{"formula": "TiSiC2 (11-20)", "sg": "P3m1, No. 156", "case": "4.9-Å-thick slab", "xc": "DFT-PBE", "ionization energy [eV]": 4.22}
{"formula": "In2GaPAs2 (11-20)", "sg": "P3m1, No. 156", "case": "6.2-Å-thick slab", "xc": "DFT-PBEsol", "ionization energy [eV]": 5.04}
{"formula": "ZnPS3", "sg": "C2/m", "case": "sheet, 2 layers", "xc": "PBE+D3(BJ)", "ionization energy [eV]": 6.00}
{"formula": "BiSbSeTe2", "sg": "R3m", "case": "sheet, 2 layers", "xc": "PBE+D3", "remark": "doubtful", "ionization energy [eV]": 4.64}
{"formula": "In5P4As (100)", "sg": "Imm2, No. 44", "case": "6.4-Å-thick slab", "xc": "DFT-PBE", "ionization energy [eV]": 5.15}
{"formula": "2H-ScCuO2 (11-20)", "case": "8.0-Å-thick slab", "xc": "DFT-r2SCAN", "ionization energy [eV]": 4.18}
{"formula": "Cu2GaAlO4 (10-10)", "sg": "P-3m1, No. 164", "case": "7.6-Å-thick slab", "xc": "DFT (LDA)", "ionization energy [eV]": 5.26}
{"formula": "lutetium(III) nitride", "case": "slab model of the (001) surface, around 10 angstroms thick, outermost lutetium swapped out for scandium", "xc": "DFT-PBEsol", "ionization energy [eV]": 3.56}
{"formula": "InGaAlP3 (010)", "sg": "Cm, No. 8", "case": "3.9-Å-thick slab", "xc": "r²SCAN+D3(BJ)", "ionization energy [eV]": 5.94}
{"formula": "lanthanum silver oxysulfide (100)", "sg": "P4/nmm, No. 129", "case": "4.1-Å-thick slab", "xc": "DFT-PBE", "ionization energy [eV]": 4.78}
{"formula": "Hf2SnS3Se3", "sg": "Cm", "case": "sheet, 1 layer", "xc": "PBE+D3(BJ)", "ionization energy [eV]": 5.87}
{"formula": "hexagonal cadmium(II) sulfide (11-20)", "case": "10.3-Å-thick slab", "xc": "DFT-r2SCAN", "ionization energy [eV]": 6.32, "measured": "CdS (P63mc): ionisation energy 7.26 eV (photoemission)"}
{"formula": "Ge2STe (010)", "sg": "Cm, No. 8", "case": "6.0-Å-thick slab", "xc": "DFT-PBEsol", "ionization energy [eV]": 4.81}
{"formula": "WMoSe4", "sg": "Pmmn, No. 59", "case": "two-dimensional crystal, 1-layer slab", "xc": "r²SCAN+rVV10", "ionization energy [eV]": 5.43}
{"formula": "Sn2SSe", "sg": "R-3m", "case": "(11-20) surface, 4.2 Å film", "xc": "DFT-r2SCAN", "ionization energy [eV]": 5.05}
{"formula": "SnGe4SeTe4 (11-20)", "sg": "R3m, No. 160", "case": "6.3-Å-thick slab", "xc": "DFT-PBEsol", "ionization energy [eV]": 4.73}
{"formula": "ZnHgSSe (11-20)", "sg": "P3m1, No. 156", "case": "6.2-Å-thick slab", "xc": "DFT-PBE", "ionization energy [eV]": 5.90}
{"formula": "HgZnTe2 (11-20)", "sg": "R3m, No. 160", "case": "11.3-Å-thick slab", "xc": "DFT-PBE", "ionization energy [eV]": 5.07}
{"formula": "SnGeO2", "case": "two-dimensional crystal", "xc": "DFT-PBEsol", "ionization energy [eV]": 5.52}
{"formula": "Mo4SeS3Te4", "case": "two-dimensional crystal", "xc": "DFT (LDA)", "remark": "doubtful", "ionization energy [eV]": 5.94}
{"formula": "molybdenum(IV) telluride", "case": "two-dimensional crystal", "xc": "DFT-PBE", "ionization energy [eV]": 4.89}
{"formula": "thenardite-type silver(I) sulfate (010)", "case": "11.3-Å-thick slab", "xc": "DFT-r2SCAN", "ionization energy [eV]": 6.39}
{"formula": "germanium (001)", "sg": "Cmcm, No. 63", "case": "H-capped slab of thickness 6.6 Å", "xc": "DFT-r2SCAN", "ionization energy [eV]": 4.48}
{"formula": "lead(II) selenite", "case": "two-dimensional crystal", "xc": "DFT-PBE", "ionization energy [eV]": 5.98}